Relaxed structures from a DFT study of Cu on Nb's site in Nb2O5 (C2/c)

They can include metastable forms and reference structures, such as a clean host or a free molecule. Learned potentials proposed many of the starting structures, and made any amorphous part.

A periodic cell (CuNb19O50, charge -4), relaxed in r2SCAN with forces of up to 0.29 eV/Å left:
70
Lattice="6.3972 -7.3394 0.0298 -7.8231 -2.4465 5.3619 -4.9713 -7.3394 -5.4214" pbc="T T T"
Nb -0.556 -13.548 -4.08
Nb -3.547 -11.12 -4.016
O -5.355 -6.989 -4.039
Cu -3.52 -6.151 -3.989
O -1.723 -15.058 -3.392
O -1.735 -10.143 -3.426
O 2.114 -11.865 -2.944
O -4.261 -9.513 -2.899
O -0.661 -12.532 -2.501
O -7.08 -10.058 -2.548
O -0.705 -7.607 -2.505
O -3.216 -11.854 -2.061
O 3.159 -9.403 -2.005
O -3.232 -6.981 -1.931
O -6.052 -12.612 -1.398
Nb -1.464 -11.068 -1.395
Nb 2.099 -11.006 -1.401
O 0.324 -10.251 -1.38
Nb -7.809 -8.498 -1.405
Nb -4.224 -8.508 -1.378
Nb -1.469 -6.07 -1.385
O -6.035 -7.79 -1.339
Nb 2.131 -6.051 -1.315
O 0.356 -5.352 -1.333
Nb -4.363 -13.612 -1.243
O -8.817 -11.892 -0.775
O -2.407 -14.293 -0.693
O -2.446 -9.427 -0.695
O 3.959 -6.969 -0.677
O -2.455 -4.513 -0.706
O -5.006 -15.012 -0.356
O -4.97 -10.044 -0.181
O 1.444 -7.643 -0.212
O -4.971 -5.167 -0.202
O 1.432 -2.733 -0.137
O -7.794 -14.401 0.141
O -7.793 -9.485 0.131
O -1.4 -11.933 0.203
O -1.411 -7.046 0.175
O -1.424 -2.168 0.167
O -10.293 -10.197 0.577
O -3.96 -12.598 0.674
O -3.951 -7.676 0.711
O 2.425 -5.266 0.666
O -3.941 -2.785 0.706
O -6.786 -11.738 1.265
Nb -5.028 -11.058 1.337
Nb -8.648 -10.995 1.288
Nb -2.143 -8.618 1.304
O -6.758 -6.881 1.329
Nb -8.587 -6.187 1.317
O -0.388 -4.425 1.314
Nb -2.18 -3.695 1.332
O -0.351 -9.315 1.352
Nb 1.439 -8.549 1.383
Nb -5.006 -6.124 1.363
O -3.161 -10.134 1.991
O -9.478 -7.681 2.015
O -3.149 -5.253 1.991
O -5.686 -9.507 2.503
O 0.743 -7.022 2.454
O -5.657 -4.633 2.548
O -2.128 -7.603 2.84
O -8.536 -5.153 2.843
O -4.65 -6.987 3.37
O -4.651 -2.088 3.373
Nb -2.871 -10.979 4.017
O -1.092 -10.242 4.003
Nb -2.815 -6.065 4.028
Nb -5.703 -3.589 4.128

A periodic cell (CuNb19O50, charge -2, atomic moments summing to 1.9 μB), relaxed in r2SCAN with forces of up to 0.25 eV/Å left:
70
Lattice="6.3972 -7.3394 0.0298 -7.8231 -2.4465 5.3619 -4.9713 -7.3394 -5.4214" pbc="T T T"
Nb -0.557 -13.543 -4.073
O -5.246 -6.875 -4.071
Nb -3.538 -11.12 -4.04
Cu -3.46 -6.107 -3.899
O -1.695 -15.055 -3.42
O -1.756 -10.142 -3.403
O 2.143 -11.947 -2.899
O -4.282 -9.528 -2.89
O -7.091 -10.066 -2.561
O -0.675 -12.522 -2.534
O -0.703 -7.6 -2.512
O -3.24 -11.898 -2.027
O 3.146 -9.411 -2.007
O -3.228 -6.962 -2.03
O -6.049 -12.65 -1.383
Nb -1.499 -11.057 -1.39
Nb 2.092 -10.974 -1.375
O 0.318 -10.272 -1.385
Nb -7.81 -8.515 -1.401
Nb -4.236 -8.513 -1.391
O -6.027 -7.786 -1.383
Nb -1.447 -6.055 -1.365
O 0.357 -5.339 -1.361
Nb 2.142 -6.055 -1.324
Nb -4.348 -13.605 -1.233
O -2.4 -14.305 -0.698
O -8.838 -11.873 -0.744
O -2.449 -9.425 -0.707
O 3.966 -6.972 -0.673
O -2.458 -4.519 -0.711
O -4.965 -15.012 -0.212
O -4.976 -10.036 -0.196
O 1.433 -7.624 -0.2
O -4.982 -5.159 -0.198
O 1.427 -2.725 -0.131
O -7.81 -14.397 0.135
O -7.789 -9.488 0.135
O -1.425 -11.949 0.201
O -1.434 -7.05 0.161
O -1.425 -2.159 0.171
O -10.32 -10.156 0.61
O -3.957 -12.59 0.682
O -3.949 -7.672 0.682
O 2.447 -5.265 0.677
O -3.951 -2.803 0.659
O -6.79 -11.742 1.277
Nb -5.025 -11.051 1.318
Nb -8.638 -11.002 1.303
O -0.349 -9.301 1.339
Nb -2.151 -8.62 1.325
O -6.758 -6.886 1.329
Nb -8.559 -6.178 1.31
Nb -4.988 -6.131 1.349
O -0.378 -4.443 1.309
Nb -2.159 -3.708 1.326
Nb 1.446 -8.562 1.369
O -3.165 -10.143 1.986
O -9.544 -7.701 1.962
O -3.162 -5.248 1.993
O -5.674 -9.507 2.503
O 0.735 -7.066 2.509
O -5.671 -4.628 2.551
O -2.128 -7.6 2.845
O -8.541 -5.182 2.846
O -4.651 -6.983 3.365
O -4.646 -2.093 3.364
Nb -2.879 -10.982 4.016
O -1.095 -10.238 3.994
Nb -2.845 -6.051 4.032
Nb -5.712 -3.587 4.093

A periodic cell (CuNb19O50), relaxed in r2SCAN with forces of up to 0.47 eV/Å left:
70
Lattice="6.3972 -7.3394 0.0298 -7.8231 -2.4465 5.3619 -4.9713 -7.3394 -5.4214" pbc="T T T"
O -5.503 -7.076 -4.152
Nb -3.582 -10.932 -4.078
Nb -0.864 -13.391 -4.03
Cu -3.147 -6.022 -3.959
O -1.753 -14.993 -3.391
O -1.718 -10.123 -3.387
O 2.28 -12.018 -3.003
O -4.229 -9.447 -2.915
O -0.698 -12.495 -2.464
O -7.089 -10.034 -2.546
O -0.673 -7.635 -2.461
O -3.213 -11.804 -2.088
O 3.176 -9.452 -2.04
O -3.178 -6.977 -1.884
Nb 2.233 -11.079 -1.454
Nb -4.121 -13.28 -1.409
Nb -1.339 -10.868 -1.351
O 0.453 -10.266 -1.373
Nb -7.788 -8.528 -1.388
Nb -4.232 -8.445 -1.355
O -6.036 -7.741 -1.399
Nb 2.153 -6.073 -1.378
O -5.981 -12.815 -1.265
Nb -1.38 -6.109 -1.296
O 0.385 -5.322 -1.323
O -8.827 -11.857 -0.736
O -2.414 -9.388 -0.701
O 3.927 -6.96 -0.702
O -2.42 -4.527 -0.698
O -2.603 -14.409 -0.644
O -4.928 -10.073 -0.242
O 1.431 -7.582 -0.169
O -4.928 -5.178 -0.233
O 1.412 -2.638 -0.198
O -1.467 -11.958 0.117
O -1.415 -2.177 0.139
O -7.843 -14.375 0.195
O -7.704 -9.468 0.152
O -1.384 -7.033 0.273
O -5.984 -16.22 0.478
O -10.197 -10.034 0.581
O -3.992 -12.678 0.653
O -3.937 -7.691 0.708
O 2.413 -5.197 0.703
O -3.93 -2.791 0.66
O -6.771 -11.742 1.274
Nb -4.998 -11.06 1.287
Nb -8.586 -10.979 1.309
O -0.355 -9.33 1.297
Nb 1.423 -8.611 1.339
O -6.719 -6.847 1.293
Nb -8.517 -6.149 1.318
Nb -4.952 -6.101 1.347
Nb -2.159 -3.685 1.329
Nb -2.156 -8.599 1.379
O -0.354 -4.396 1.376
O -3.185 -10.156 1.965
O -9.402 -7.708 2.048
O -3.112 -5.245 2.01
O -5.702 -9.514 2.456
O -5.624 -4.587 2.51
O 0.698 -7.106 2.608
O -8.517 -5.15 2.828
O -2.136 -7.639 2.926
O -4.634 -2.058 3.346
O -4.642 -6.966 3.376
O -1.092 -10.26 3.873
Nb -2.894 -10.956 4.011
Nb -5.691 -3.538 4.039
Nb -2.847 -6.061 4.069

A periodic cell (CuNb19O50, atomic moments summing to 1.8 μB), relaxed in r2SCAN with forces of up to 0.45 eV/Å left:
70
Lattice="6.3972 -7.3394 0.0298 -7.8231 -2.4465 5.3619 -4.9713 -7.3394 -5.4214" pbc="T T T"
Nb -0.953 -13.373 -4.053
Nb -3.61 -10.898 -4.073
O -5.484 -7.016 -4.092
Cu -3.116 -6.071 -3.948
O -1.745 -15.003 -3.385
O -1.725 -10.138 -3.397
O 2.257 -11.982 -2.968
O -4.242 -9.422 -2.932
O -0.712 -12.497 -2.486
O -7.08 -10.04 -2.532
O -0.682 -7.632 -2.474
O -3.224 -11.796 -2.092
O 3.19 -9.433 -2.038
O -3.179 -6.971 -1.884
Nb -4.109 -13.278 -1.408
Nb 2.233 -11.063 -1.444
Nb -1.333 -10.865 -1.361
O 0.444 -10.246 -1.364
Nb -7.785 -8.532 -1.385
O -6.033 -7.742 -1.386
Nb 2.152 -6.086 -1.398
O -5.972 -12.834 -1.261
Nb -4.228 -8.437 -1.343
Nb -1.376 -6.096 -1.304
O 0.395 -5.329 -1.32
O -8.808 -11.873 -0.763
O -2.589 -14.404 -0.651
O -2.414 -9.387 -0.712
O 3.934 -6.955 -0.697
O -2.407 -4.514 -0.692
O -4.922 -10.077 -0.244
O 1.444 -7.592 -0.172
O -4.926 -5.176 -0.233
O 1.417 -2.692 -0.236
O -1.46 -11.96 0.104
O -7.864 -14.371 0.199
O -7.726 -9.469 0.157
O -1.407 -2.144 0.164
O -1.377 -7.037 0.258
O -6.093 -16.117 0.498
O -3.982 -12.68 0.65
O -10.219 -10.134 0.557
O -3.931 -7.696 0.699
O 2.375 -5.211 0.706
O -3.923 -2.784 0.687
O -6.767 -11.747 1.261
Nb -4.997 -11.073 1.284
Nb -8.591 -10.987 1.302
O -0.358 -9.344 1.306
Nb 1.411 -8.614 1.343
O -6.713 -6.85 1.291
Nb -8.512 -6.146 1.324
Nb -4.952 -6.103 1.34
Nb -2.167 -3.684 1.335
Nb -2.154 -8.601 1.366
O -0.361 -4.395 1.375
O -3.174 -10.151 1.965
O -3.104 -5.252 2.006
O -9.376 -7.691 2.051
O -5.706 -9.52 2.439
O -5.618 -4.595 2.49
O 0.71 -7.107 2.603
O -8.499 -5.135 2.833
O -2.124 -7.648 2.919
O -4.629 -2.061 3.347
O -4.637 -6.981 3.368
Nb -2.881 -10.959 4.011
O -1.066 -10.261 3.952
Nb -5.661 -3.56 4.036
Nb -2.837 -6.079 4.06

A periodic cell (CuNb19O50, charge +2, atomic moments summing to 1.7 μB), relaxed in r2SCAN with forces of up to 0.71 eV/Å left:
70
Lattice="6.3972 -7.3394 0.0298 -7.8231 -2.4465 5.3619 -4.9713 -7.3394 -5.4214" pbc="T T T"
O 1.747 -13.812 -4.708
Nb -1.013 -13.335 -4.1
Nb -3.649 -10.861 -4.054
O -5.465 -7.085 -3.936
Cu -3.117 -5.974 -3.917
O -1.738 -15.01 -3.365
O -1.729 -10.107 -3.397
O 2.315 -12.009 -3.008
O -4.267 -9.403 -2.92
O -0.724 -12.495 -2.52
O -7.097 -10.038 -2.525
O -0.666 -7.648 -2.463
O -3.226 -11.78 -2.111
O 3.204 -9.452 -2.02
O -3.172 -6.98 -1.892
Nb -4.132 -13.269 -1.436
Nb 2.25 -11.062 -1.441
Nb -1.339 -10.872 -1.367
O 0.455 -10.277 -1.389
Nb -7.813 -8.499 -1.428
Nb 2.147 -6.093 -1.431
O -5.994 -12.818 -1.28
Nb -4.214 -8.435 -1.325
O -6.059 -7.779 -1.316
Nb -1.363 -6.107 -1.289
O 0.392 -5.32 -1.348
O -2.606 -14.396 -0.673
O -8.852 -11.864 -0.722
O -2.42 -9.404 -0.703
O 3.943 -6.955 -0.684
O -2.405 -4.527 -0.69
O -4.94 -10.097 -0.257
O -4.915 -5.2 -0.256
O 1.45 -7.577 -0.185
O 1.43 -2.554 -0.166
O -1.456 -11.971 0.102
O -7.808 -14.415 0.185
O -7.942 -9.494 0.162
O -1.397 -2.128 0.189
O -1.369 -7.046 0.275
O -3.971 -12.685 0.632
O -10.181 -9.891 0.586
O -3.926 -2.795 0.637
O -3.92 -7.724 0.697
O 2.352 -5.176 0.7
O -6.707 -11.805 1.311
Nb -4.906 -11.058 1.279
O -0.342 -9.364 1.294
Nb 1.415 -8.607 1.321
O -6.714 -6.872 1.288
Nb -8.48 -6.124 1.304
Nb -4.933 -6.147 1.303
Nb -2.182 -3.675 1.338
Nb -8.442 -11.068 1.354
Nb -2.116 -8.598 1.379
O -0.373 -4.393 1.353
O -3.165 -10.162 1.967
O -3.143 -5.241 2.019
O -9.404 -7.694 2.05
O -5.706 -9.525 2.411
O -5.687 -4.604 2.413
O 0.709 -7.098 2.579
O -8.489 -5.139 2.828
O -2.131 -7.64 2.923
O -4.647 -2.08 3.305
O -4.645 -6.972 3.366
Nb -5.667 -3.602 3.92
Nb -2.865 -10.964 4.027
O -1.063 -10.234 3.964
Nb -2.851 -6.072 4.058

A periodic cell (CuNb19O50, charge +4, atomic moments summing to 1.7 μB), relaxed in r2SCAN with forces of up to 0.77 eV/Å left:
70
Lattice="6.3972 -7.3394 0.0298 -7.8231 -2.4465 5.3619 -4.9713 -7.3394 -5.4214" pbc="T T T"
O 1.339 -13.859 -4.458
Nb -0.947 -13.51 -4.008
Nb -3.587 -10.909 -4.041
Cu -3.304 -6.088 -3.72
O -1.712 -10.143 -3.358
O -1.727 -15.078 -3.33
O 2.278 -12.021 -2.916
O -4.254 -9.433 -2.938
O -0.671 -12.521 -2.526
O -7.113 -10.106 -2.498
O -0.662 -7.657 -2.421
O -3.208 -11.839 -2.102
O 3.201 -9.439 -1.987
O -3.198 -7.001 -1.871
Nb -4.137 -13.309 -1.42
O -6.071 -7.813 -1.419
Nb 2.177 -6.088 -1.382
O -6.024 -12.828 -1.291
Nb 2.226 -11.024 -1.349
Nb -1.35 -10.908 -1.33
O 0.436 -10.268 -1.336
Nb -7.835 -8.582 -1.35
Nb -4.253 -8.502 -1.322
Nb -1.358 -6.096 -1.269
O 0.41 -5.332 -1.318
O -2.629 -14.44 -0.665
O -8.828 -11.895 -0.688
O -2.44 -9.445 -0.686
O 4.011 -6.935 -0.658
O -2.396 -4.514 -0.667
O -4.977 -10.105 -0.224
O -4.957 -5.208 -0.24
O 1.456 -2.588 -0.154
O 1.485 -7.561 -0.127
O -6.413 -15.267 -0.033
O -1.485 -12.019 0.129
O -7.524 -14.482 0.162
O -7.938 -9.536 0.22
O -1.347 -2.046 0.227
O -1.386 -7.06 0.274
O -4.01 -12.713 0.647
O -3.921 -2.805 0.646
O -10.322 -9.952 0.699
O -3.951 -7.737 0.693
O 2.552 -5.171 0.723
O -6.792 -6.944 1.237
Nb -4.937 -11.081 1.315
O -0.369 -9.393 1.29
Nb 1.365 -8.636 1.345
Nb -8.561 -6.163 1.308
Nb -5.041 -6.21 1.271
O -0.331 -4.414 1.345
Nb -2.071 -3.539 1.256
O -6.711 -11.842 1.371
Nb -8.441 -11.089 1.415
Nb -2.145 -8.601 1.366
O -3.12 -5.218 1.944
O -3.167 -10.182 1.99
O -9.509 -7.759 2.041
O -5.68 -4.654 2.428
O -5.684 -9.527 2.466
O 0.704 -7.132 2.59
O -8.516 -5.192 2.847
O -2.147 -7.639 2.91
O -4.649 -2.12 3.339
O -4.616 -6.958 3.366
Nb -2.869 -5.866 3.715
O -1.058 -10.23 3.937
Nb -5.695 -3.644 3.93
Nb -2.847 -10.94 3.975

A periodic cell (CuNb19O50, charge -3, atomic moments summing to 1 μB), relaxed in r2SCAN with forces of up to 0.26 eV/Å left:
70
Lattice="6.3972 -7.3394 0.0298 -7.8231 -2.4465 5.3619 -4.9713 -7.3394 -5.4214" pbc="T T T"
Nb -0.566 -13.555 -4.072
O -5.332 -6.95 -4.068
Nb -3.545 -11.132 -4.028
Cu -3.489 -6.144 -3.925
O -1.723 -15.055 -3.397
O -1.755 -10.157 -3.413
O 2.093 -11.851 -2.906
O -4.286 -9.525 -2.897
O -7.083 -10.067 -2.551
O -0.673 -12.529 -2.51
O -0.705 -7.604 -2.514
O -3.245 -6.946 -2.07
O -3.242 -11.894 -2.032
O 3.161 -9.385 -2.004
O -6.039 -12.663 -1.376
Nb -1.486 -11.071 -1.397
Nb 2.083 -10.954 -1.388
O 0.298 -10.24 -1.377
Nb -7.807 -8.517 -1.393
Nb -4.221 -8.496 -1.408
O -6.027 -7.793 -1.365
Nb -1.459 -6.043 -1.396
Nb 2.136 -6.056 -1.327
O 0.353 -5.344 -1.343
Nb -4.347 -13.63 -1.214
O -8.814 -11.899 -0.768
O -2.392 -14.3 -0.688
O -2.459 -9.418 -0.721
O 3.952 -6.969 -0.677
O -2.467 -4.511 -0.711
O -4.951 -15.013 -0.197
O -4.97 -10.03 -0.198
O 1.431 -7.628 -0.197
O -4.984 -5.144 -0.199
O 1.423 -2.743 -0.134
O -7.81 -14.41 0.137
O -7.781 -9.493 0.14
O -1.443 -7.049 0.136
O -1.408 -11.93 0.207
O -1.426 -2.163 0.17
O -10.269 -10.226 0.574
O -3.943 -12.582 0.684
O -3.95 -7.664 0.67
O 2.426 -5.273 0.673
O -3.945 -2.785 0.705
O -6.775 -11.746 1.263
Nb -8.634 -11.016 1.301
Nb -5.02 -11.047 1.314
O -0.354 -9.309 1.339
Nb -2.145 -8.617 1.298
O -6.747 -6.877 1.329
Nb -8.557 -6.169 1.323
Nb -4.988 -6.12 1.344
O -0.389 -4.443 1.313
Nb -2.168 -3.702 1.329
Nb 1.44 -8.559 1.379
O -3.164 -10.129 1.983
O -9.486 -7.668 1.995
O -3.15 -5.255 1.989
O -5.689 -9.506 2.498
O 0.721 -7.071 2.516
O -5.655 -4.637 2.555
O -2.123 -7.604 2.828
O -8.524 -5.15 2.853
O -4.648 -6.995 3.362
O -4.645 -2.095 3.378
Nb -2.869 -10.972 4.021
O -1.085 -10.232 4.005
Nb -2.827 -6.07 4.029
Nb -5.704 -3.591 4.116

A periodic cell (CuNb19O50, charge -1, atomic moments summing to 1 μB), relaxed in r2SCAN with forces of up to 0.20 eV/Å left:
70
Lattice="6.3972 -7.3394 0.0298 -7.8231 -2.4465 5.3619 -4.9713 -7.3394 -5.4214" pbc="T T T"
Nb -0.535 -13.529 -4.07
O -5.162 -6.849 -4.085
Nb -3.528 -11.122 -4.041
Cu -3.452 -6.078 -3.883
O -1.668 -15.04 -3.439
O -1.752 -10.144 -3.387
O 2.125 -11.955 -2.895
O -4.28 -9.542 -2.881
O -7.091 -10.057 -2.573
O -0.672 -12.52 -2.541
O -0.711 -7.596 -2.51
O -3.222 -11.916 -2.026
O 3.14 -9.42 -2.006
O -3.237 -6.955 -2.03
O -6.051 -12.649 -1.388
Nb -1.503 -11.032 -1.374
Nb 2.093 -10.973 -1.362
O 0.314 -10.279 -1.38
Nb -7.814 -8.52 -1.401
Nb -4.249 -8.514 -1.39
O -6.031 -7.78 -1.396
Nb -1.442 -6.063 -1.353
O 0.354 -5.34 -1.37
Nb 2.149 -6.056 -1.32
Nb -4.347 -13.594 -1.239
O -2.405 -14.308 -0.703
O -8.843 -11.867 -0.737
O -2.452 -9.426 -0.706
O 3.976 -6.973 -0.667
O -2.464 -4.525 -0.713
O -4.972 -15.015 -0.213
O -4.983 -10.033 -0.197
O 1.431 -7.615 -0.194
O -4.992 -5.158 -0.191
O 1.437 -2.718 -0.122
O -7.801 -14.395 0.137
O -7.792 -9.486 0.137
O -1.43 -11.954 0.213
O -1.434 -7.052 0.168
O -1.418 -2.165 0.169
O -10.335 -10.153 0.625
O -3.95 -2.805 0.647
O -3.964 -12.591 0.674
O -3.951 -7.672 0.676
O 2.479 -5.264 0.686
O -6.795 -11.74 1.284
Nb -8.637 -11.003 1.306
Nb -5.027 -11.048 1.317
O -0.349 -9.298 1.334
Nb -2.153 -8.619 1.337
O -6.77 -6.891 1.326
Nb -8.56 -6.173 1.286
O -0.368 -4.451 1.307
Nb -2.146 -3.712 1.322
Nb 1.444 -8.567 1.364
Nb -4.991 -6.136 1.351
O -9.613 -7.729 1.929
O -3.167 -10.15 1.984
O -3.17 -5.245 1.996
O -5.67 -9.506 2.509
O 0.743 -7.076 2.517
O -5.683 -4.63 2.554
O -8.562 -5.206 2.838
O -2.13 -7.599 2.851
O -4.65 -6.981 3.368
O -4.641 -2.094 3.356
Nb -2.882 -10.986 4.012
O -1.101 -10.246 3.984
Nb -2.848 -6.043 4.031
Nb -5.714 -3.583 4.084

A periodic cell (CuNb19O50, charge +1, atomic moments summing to 0.9 μB), relaxed in r2SCAN with forces of up to 0.30 eV/Å left:
70
Lattice="6.3972 -7.3394 0.0298 -7.8231 -2.4465 5.3619 -4.9713 -7.3394 -5.4214" pbc="T T T"
O 1.738 -13.777 -4.722
Nb -1.005 -13.35 -4.088
Nb -3.63 -10.856 -4.054
O -5.457 -7.099 -3.987
Cu -3.118 -6.026 -3.936
O -1.742 -15.004 -3.4
O -1.723 -10.117 -3.396
O 2.323 -12.029 -3.007
O -4.254 -9.407 -2.915
O -0.706 -12.503 -2.515
O -7.079 -10.031 -2.546
O -0.675 -7.637 -2.461
O -3.216 -11.794 -2.103
O 3.181 -9.454 -2.04
O -3.171 -6.973 -1.872
Nb 2.244 -11.077 -1.451
Nb -4.118 -13.277 -1.427
Nb -1.34 -10.867 -1.372
O 0.457 -10.282 -1.384
Nb -7.788 -8.525 -1.395
O -6.031 -7.741 -1.369
Nb 2.149 -6.089 -1.414
O -5.983 -12.821 -1.275
Nb -4.229 -8.427 -1.315
Nb -1.371 -6.11 -1.282
O 0.39 -5.326 -1.348
O -2.603 -14.408 -0.658
O -8.84 -11.858 -0.734
O -2.401 -9.394 -0.702
O 3.943 -6.958 -0.692
O -2.404 -4.52 -0.699
O -4.917 -10.088 -0.253
O 1.443 -7.584 -0.183
O -4.917 -5.187 -0.238
O 1.415 -2.636 -0.21
O -1.466 -11.976 0.093
O -7.723 -9.473 0.145
O -7.815 -14.408 0.184
O -1.405 -2.136 0.162
O -1.37 -7.039 0.28
O -3.989 -12.687 0.639
O -10.239 -10.01 0.595
O -3.926 -2.797 0.641
O -3.929 -7.701 0.709
O 2.358 -5.189 0.706
O -6.775 -11.745 1.276
Nb -4.986 -11.077 1.273
Nb -8.572 -10.972 1.307
O -0.346 -9.347 1.308
Nb 1.423 -8.613 1.327
O -6.714 -6.851 1.294
Nb -8.5 -6.139 1.297
Nb -4.942 -6.106 1.34
Nb -2.167 -3.677 1.329
Nb -2.139 -8.608 1.383
O -0.363 -4.39 1.364
O -3.178 -10.162 1.963
O -9.399 -7.726 2.025
O -3.122 -5.24 2.018
O -5.701 -9.519 2.426
O -5.646 -4.583 2.483
O 0.707 -7.106 2.591
O -8.506 -5.149 2.821
O -2.132 -7.642 2.926
O -4.624 -2.066 3.327
O -4.641 -6.971 3.376
Nb -2.88 -10.963 4
O -1.079 -10.236 3.958
Nb -5.67 -3.552 4.009
Nb -2.844 -6.067 4.063

A periodic cell (CuNb19O50, charge +1, atomic moments summing to 2.8 μB), relaxed in r2SCAN with forces of up to 0.29 eV/Å left:
70
Lattice="6.3972 -7.3394 0.0298 -7.8231 -2.4465 5.3619 -4.9713 -7.3394 -5.4214" pbc="T T T"
O 1.279 -14.044 -4.368
Nb -0.94 -13.363 -4.087
Nb -3.607 -10.882 -4.062
Cu -3.282 -6.242 -3.678
O -1.69 -15.015 -3.418
O -1.727 -10.132 -3.38
O 2.215 -12.05 -2.892
O -4.258 -9.397 -2.937
O -0.693 -12.516 -2.509
O -7.086 -10.055 -2.522
O -0.671 -7.617 -2.466
O -3.223 -11.794 -2.086
O 3.171 -9.442 -2.041
O -3.172 -6.987 -1.901
Nb -4.119 -13.279 -1.418
Nb 2.211 -11.051 -1.391
Nb -7.794 -8.535 -1.395
O -6.02 -7.746 -1.436
Nb 2.171 -6.103 -1.402
O -5.98 -12.825 -1.277
Nb -1.348 -10.892 -1.349
O 0.431 -10.25 -1.347
Nb -4.255 -8.497 -1.3
Nb -1.349 -6.08 -1.282
O 0.411 -5.325 -1.324
O -8.829 -11.84 -0.751
O -2.588 -14.398 -0.673
O -2.414 -9.405 -0.702
O 3.965 -6.959 -0.692
O -2.405 -4.513 -0.685
O -4.937 -10.096 -0.248
O 1.452 -7.593 -0.179
O -4.942 -5.177 -0.207
O 1.422 -2.703 -0.234
O -5.912 -15.741 0.126
O -1.482 -11.992 0.111
O -7.89 -14.329 0.183
O -7.752 -9.463 0.154
O -1.402 -2.126 0.184
O -1.387 -7.041 0.255
O -4.008 -12.702 0.649
O -10.292 -10.133 0.64
O -3.939 -7.703 0.688
O 2.395 -5.222 0.742
O -3.923 -2.792 0.674
O -6.778 -11.751 1.275
Nb -5.007 -11.102 1.3
Nb -8.604 -10.974 1.32
O -0.349 -9.338 1.313
Nb 1.417 -8.609 1.342
O -6.741 -6.875 1.283
Nb -8.548 -6.191 1.308
Nb -4.977 -6.126 1.349
Nb -2.16 -3.687 1.339
Nb -2.152 -8.614 1.378
O -0.352 -4.392 1.378
O -3.177 -10.163 1.966
O -9.477 -7.737 2.011
O -3.125 -5.246 2.005
O -5.699 -9.521 2.432
O -5.645 -4.601 2.496
O 0.726 -7.103 2.586
O -8.532 -5.18 2.825
O -2.139 -7.639 2.915
O -4.632 -2.058 3.349
O -4.647 -6.978 3.369
O -1.073 -10.277 3.948
Nb -2.874 -10.989 4.001
Nb -2.848 -6.044 4.038
Nb -5.66 -3.57 4.029

A periodic cell (CuNb19O50, charge +3, atomic moments summing to 0.9 μB), relaxed in r2SCAN with forces of up to 0.51 eV/Å left:
70
Lattice="6.3972 -7.3394 0.0298 -7.8231 -2.4465 5.3619 -4.9713 -7.3394 -5.4214" pbc="T T T"
O 1.348 -13.875 -4.458
Nb -0.927 -13.512 -4.004
Nb -3.571 -10.904 -4.039
Cu -3.282 -6.148 -3.76
O -1.72 -15.074 -3.362
O -1.708 -10.15 -3.354
O 2.287 -12.064 -2.919
O -4.248 -9.433 -2.938
O -0.662 -12.527 -2.517
O -7.097 -10.102 -2.513
O -0.674 -7.642 -2.415
O -3.203 -11.848 -2.09
O 3.176 -9.446 -2.011
O -3.198 -6.997 -1.87
O -6.05 -7.783 -1.457
Nb -4.125 -13.314 -1.413
Nb 2.22 -11.05 -1.376
Nb 2.177 -6.091 -1.364
O -6.015 -12.83 -1.286
Nb -1.35 -10.899 -1.339
O 0.44 -10.275 -1.338
Nb -7.811 -8.587 -1.348
Nb -4.261 -8.494 -1.318
Nb -1.365 -6.093 -1.266
O 0.408 -5.339 -1.319
O -2.62 -14.44 -0.658
O -8.817 -11.897 -0.689
O -2.429 -9.432 -0.691
O 4.011 -6.945 -0.661
O -2.399 -4.507 -0.677
O -4.956 -10.099 -0.229
O -4.961 -5.193 -0.217
O 1.443 -2.682 -0.199
O 1.482 -7.571 -0.124
O -6.392 -15.288 -0.024
O -1.498 -12.017 0.122
O -7.497 -14.493 0.17
O -7.75 -9.502 0.201
O -1.354 -2.056 0.206
O -1.395 -7.052 0.274
O -3.92 -2.809 0.643
O -4.033 -12.717 0.654
O -10.317 -10.045 0.675
O -3.966 -7.709 0.702
O 2.565 -5.182 0.73
O -6.794 -11.77 1.328
Nb -5.026 -11.097 1.304
O -0.378 -9.376 1.29
O -6.79 -6.912 1.256
Nb -8.581 -6.17 1.301
Nb -5.05 -6.162 1.318
Nb -2.062 -3.547 1.251
Nb -8.595 -10.976 1.368
Nb 1.37 -8.654 1.35
Nb -2.174 -8.608 1.367
O -0.326 -4.41 1.359
O -3.183 -10.182 1.985
O -9.505 -7.78 2.016
O -3.103 -5.22 1.96
O -5.682 -9.521 2.478
O -5.64 -4.624 2.513
O 0.709 -7.142 2.599
O -8.534 -5.202 2.844
O -2.148 -7.64 2.909
O -4.627 -2.107 3.349
O -4.609 -6.964 3.385
Nb -2.863 -5.867 3.731
O -1.076 -10.233 3.936
Nb -2.869 -10.948 3.951
Nb -5.701 -3.586 4.036
